Simulation summary

Q: What does r²SCAN+rVV10 give for a shorted capacitor of tetragonal (P4mm) BaTiO3 (001) between SrO-ended SrRuO3(001) electrodes (17 cation planes thick, ending in TiO2, at -1% biaxial strain, cubic perovskite SrRuO3 strained to fit the film, abrupt single-domain model, planes counted from the interface that the polarization points away from) (remark: not checked against measurements)?
A: The N(E_F) in cation plane 7 is 5.2e-07 per eV per cation, the N(E_F) in cation plane 8 is 1.1e-08 per eV per cation, the N(E_F) in cation plane 9 is 3.2e-07 per eV per cation, the N(E_F) in cation plane 10 is 1.7e-08 per eV per cation, the N(E_F) in cation plane 11 is 4.1e-06 per eV per cation and the N(E_F) in cation plane 12 is 3.5e-07 per eV per cation.

Q: What does transition-state theory on r²SCAN+rVV10 give for bis(cyclopentadienyl)ruthenium adsorbed on a full inhibitor layer of bis(dimethylamino)dimethylsilane (bound by SiMe2(NMe2)2 + H* → SiC4H12N* + C2H7N; 0.7 per nm²) on methylated amorphous SiO2 (a model of SiOCH), with 2.8 Si-CH3 and 1.4 OH per nm² (1.45 nm² cell, gas at 10 Pa) (remark: not checked against measurements; one patch of a glass that a learned potential made; the slab may have a lower form; with estimated vibrations)?
A: The log10(θ) at adsorption-desorption equilibrium for the intact molecule, 250 °C, reactions ignored is -7.2.

Task: estimate the r²SCAN+rVV10 on r²SCAN geometries result for Al_i in a-SiOCN:H (11% H) (charge +3, Fermi level at mid-gap, mean over cells' lowest sites) (remark: not checked against measurements; the glass is a bond-switching model; the glass settled further in some cells).
Answer: solution energy with bulk aluminum as the reference state 4.29 eV and solution energy (atomic Al reference) 0.55 eV

Task: estimate the r2SCAN result for LaOs₂Si₂ (#139).
Answer: lattice parameter a 4.2327 angstrom and lattice constant c 10.0238 angstrom
Measurements on LaOs2Si2 (I4/mmm) find a = 4.199 Å.

Task: estimate the r²SCAN ΔSCF on r²SCAN+rVV10 geometries result for an O atom (in C2H5O; bonded to C, and to Si of the surface) of reacted EtOH (split into C2H5O (on Si) and H (on N)) on β-Si₃N₄ (0001) surface without adsorbates (coverage 0.67 per nm²) (remark: its lab check passed, but had no case like this; the surface is metastable, as it has a lower form; other products may be lower).
Answer: BE(O 1s) relative to E_vac of the surface prior to adsorption (single-line experimental calibration) 537.10 eV

Task: estimate the r²SCAN+rVV10//rev-vdW-DF2 result for the reaction SiH* → H* + Si* on Si-terminated C49-TiSi2(021) (axes a < c < b) (remark: not checked against measurements).
Answer: ΔE_rxn (species adsorbed separately) -0.03 eV

Task: estimate the r²SCAN+rVV10 result for a top Zr atom (originally bonded to 6 F) carrying 2 HCOO (the surface has 2 F fewer) on β-ZrF₄(100) slab (1.54 nm² cell).
Answer: Zr Bader charge 2.89 e, total ligand charge by Bader partitioning -1.33 e, Δz of the Zr atom (positive outward) 0.12 angstrom, shortest Zr–surface bond length 2.10 angstrom and number of surface atoms still bonded to the Zr atom 5

Q: What does r2SCAN give for the V_O–Si_Ga center in indium gallium zinc oxide (InGaZnO₄) (#10) (with its cations ordered, in its lowest form at each charge) (remark: not checked against measurements)?
A: The min eig(P_ij), elastic dipole tensor, q = +1, E_F − E_VBM = 0 (positive for expansion) is -15.9 eV, the P_2 (principal elastic dipole components ordered P_1 ≤ P_2 ≤ P_3, positive = expansive), q = +1, E_F = E_VBM is -13.0 eV and the largest principal elastic dipole component, q = +1, Fermi level referenced to and set at the VBM (positive sign for lattice dilation) is -2.4 eV.

Task: estimate the r²SCAN+rVV10 on rev-vdW-DF2 geometries result for an ordered monolayer of the amine C4H11N (R-NH2 → RNH2*, R = butyl) on clean cobalt (0001) surface (3.81 molecules per nm², 1 per cell) (remark: not checked against measurements).
Answer: SAM formation energy per molecule vs the unfunctionalized surface and gas-phase precursor (negative if exothermic) -1.16 eV and substrate work function before coating 5.12 eV

Task: estimate the r²SCAN + Boltzmann transport with a constant mean free path result for ZrPtSi (#62) (r2SCAN structure, axes b < a < c) (remark: this method missed its lab check; the mean Hall coefficient's sign depends on the scattering that is assumed; the bands' parts of the mean Hall coefficient nearly cancel, so unequal scattering could change even its sign).
Answer: ordinary R_H at 295 K (H ∥ a, low-field limit, negative if electron-like) -154 ×10⁻¹⁰ m³/C, ordinary Hall coefficient for B ∥ b and ω_cτ ≪ 1 at 295 K (R_H < 0 for electrons) 68.2 ×10⁻¹⁰ m³/C, low-field ordinary Hall coefficient R_H at 295 K for B ∥ c 86.1 ×10⁻¹⁰ m³/C and orientationally averaged weak-field ordinary Hall coefficient at 295 K 0.071 ×10⁻¹⁰ m³/C

Task: estimate the PBEsol result for Ta at the coincidence interface of Cu(111) with N-terminated TiN(111) (one solute atom per 0.66 nm², matched at 4:3 surface cells, rotated by 30°, TiN strained by -2.4% and -2.4%) (remark: the same calculation in r2SCAN missed its lab check; an idealized interface, with no sites tried inside the TiN; the two sides sheared, so it depends on the coverage).
Answer: effect of solute on work of separation, per solute atom, Rice-Wang (positive = cohesion-enhancing, negative = embrittling), TiN-side fracture surface carrying the solute -1.18 eV

Task: estimate the r2SCAN result for the F-43m InP host with oxygen incorporated at 3.7% of the phosphorus lattice positions (7.3×10²⁰ cm⁻³) (periodic array of neutral dopants, at the undoped r2SCAN+rVV10 lattice, site symmetry -43m) (remark: not checked against measurements).
Answer: ⟨d_NN⟩ around O 2.318 angstrom, displacement of the O atom from its ideal lattice site 0.00 angstrom and avg. NN bond length of the replaced host atom (undoped) 2.549 angstrom